{"formula": "lanthanum yttrium aluminum oxide (LaYAl2O6)", "sg": "I-42m, No. 121", "case": "external pressure of 1.5 GPa", "xc": "DFT-PBE", "volume [Å³/atom]": 10.7}
{"formula": "cadmium mercury telluride (CdHg4Te5)", "sg": "Imm2, No. 44", "xc": "Stillinger-Weber (force field)", "volume [Å³/atom]": 33.8}
{"formula": "W2HfCN2", "sg": "P3m1, No. 156", "case": "external pressure of 9 GPa", "xc": "PET-OMat-S (machine-learned potential)", "volume [Å³/atom]": 10.6}
{"formula": "WNbSe2Te2", "sg": "P3m1, No. 156", "xc": "PBE+D3(BJ)", "volume [Å³/atom]": 22.4}
{"formula": "Zr3C2N", "sg": "P-31m, No. 162", "xc": "DFT-PBEsol", "volume [Å³/atom]": 12.4}
{"formula": "cadmium zinc sulfide (CdZn5S6)", "sg": "P3m1, No. 156", "xc": "PW91", "volume [Å³/atom]": 21.4}
{"formula": "iridium vanadium oxide (IrVO4)", "sg": "P-421m, No. 113", "xc": "SevenNet-l3i5 (machine-learned potential)", "remark": "doubtful: it relaxed to a cell whose proportions differ from the given one's by over 8%", "volume [Å³/atom]": 10.7}
{"formula": "fcc Pt", "xc": "DFT-r2SCAN", "volume [Å³/atom]": 15.3, "measured": "volume 15.08 Å³/atom (diffraction)"}